Al4CO4 (space group I-4) by RPA@r²SCAN → ΔEf -2.5 eV/atom [experimental value: Al4CO4 (Cmc21): formation enthalpy -2303 kJ/mol, or -2.652 eV/atom (powder, 298.15 K, vapour pressure measurements)]
Ca2Y2AgAuSe2Te4 (space group Amm2) by vdW-DF3-opt1 → ΔEf -1.3 eV/atom
SrPdCd (space group P-6m2) by DFT (PBEsol) → ΔEf -0.5 eV/atom
BaSrN2Cl (space group P-1) by r²SCAN-L → ΔEf -1.4 eV/atom